Computed values

## B20 RuGe
HSE06 results
calculated maximum gap around the Fermi energy: 0.643 eV
calculated gap between the highest occupied and lowest unoccupied levels: 0.643 eV
experiment: band gap = 0.15 eV (B20 cubic, ceramic, electrical resistivity)